Computed values

Q: What does PET-OMat-S (machine-learned potential) give for nine-layer rhombohedral BaRuO₃ (remark: without LO-TO splitting)?
A: The maximum zone-center phonon frequency (no LO-TO splitting) is 588 1/cm.
Experiment gives BaRuO3 (R-3m) a highest zone-centre phonon of 625 cm⁻¹ (9-layer polytype, single crystal, 300 K, Raman scattering).

Task: estimate the PBEsol result for AlBN₂ [#115] (at 10 GPa) (remark: without LO-TO splitting).
Answer: maximum zone-center phonon frequency (no LO-TO splitting) 970 1/cm

Task: estimate the PET-MAD-S 1.6 (machine-learned potential) result for CaCdGe (calcium cadmium germanide) [#129] (on the lattice of CaMgGe) (remark: without LO-TO splitting).
Answer: maximum zone-center phonon frequency (no LO-TO splitting) 194 1/cm

Task: estimate the PBEsol result for intermetallic TiMo₄Al₃ [#139] (on the lattice of TiCu4Al3) (remark: without LO-TO splitting).
Answer: maximum zone-center phonon frequency (no LO-TO splitting) 435 1/cm

Task: estimate the HSE06 result for intermetallic Hf₂MoIn [#123] (at 6 GPa) (remark: without LO-TO splitting).
Answer: maximum zone-center phonon frequency (no LO-TO splitting) 216 1/cm

Q: What does r2SCAN give for intermetallic VPt₂ [#139] (remark: without LO-TO splitting)?
A: The maximum zone-center phonon frequency (no LO-TO splitting) is 191 1/cm.

Q: What does PBEsol give for Ga2PSb [R3m] (-1.2% biaxial strain in the (0001) plane) (remark: without LO-TO splitting)?
A: The maximum zone-center phonon frequency (no LO-TO splitting) is 354 1/cm.

Q: What does MACE-MPA-0 (machine-learned potential) give for PdSn2 [Fm-3m] (remark: without LO-TO splitting)?
A: The maximum zone-center phonon frequency (no LO-TO splitting) is 118 1/cm.

Task: estimate the MACE-MPA-0 (machine-learned potential) result for NaAuGeSe₂ [#13] (remark: without LO-TO splitting).
Answer: maximum zone-center phonon frequency (no LO-TO splitting) 226 1/cm

Task: estimate the r2SCAN result for W3Cr [Pm-3n] (remark: without LO-TO splitting).
Answer: maximum zone-center phonon frequency (no LO-TO splitting) 284 1/cm

Q: What does r2SCAN give for RuSi₂ (ruthenium silicide) [#140] (on the lattice of CoSi2) (remark: without LO-TO splitting)?
A: The maximum zone-center phonon frequency (no LO-TO splitting) is 550 1/cm.

Task: estimate the r2SCAN result for intermetallic CuAl [#191] (remark: without LO-TO splitting).
Answer: maximum zone-center phonon frequency (no LO-TO splitting) 358 1/cm